compound; space group; measured; functional; mean atomic volume [Å^3/atom]
BaFe4S7; P1, triclinic; -; r2SCAN; 22.2
AsLi3Sb2Yb3; P-62m, hexagonal; -; r2SCAN; 23.1
CuRb2S4Ta; Fddd, orthorhombic; volume = 28.19 Å³/atom (diffraction); HSEsol; 27.9
B2CeOs3; P6/mmm, hexagonal; -; r2SCAN; 13.4
Ca2MgIr3; P63/mmc; -; r2SCAN; 18.5
NbO4Rh; P2_1, monoclinic; -; r2SCAN; 11.2
AlN4NaSi2; P2_1, monoclinic; -; r2SCAN; 10.6
Rb2Pt4AgTl3; P-4m2; -; r2SCAN; 25.1
KPt2Te3; R-3m, rhombohedral; -; r2SCAN; 30.5
K7AsTe2; P63/mmc; -; PBE; 43.5
CMn2PrSi; Cmcm, orthorhombic; -; PBE; 14.7
RbK4Cl5; Pmmm; -; r2SCAN+rVV10; 33.2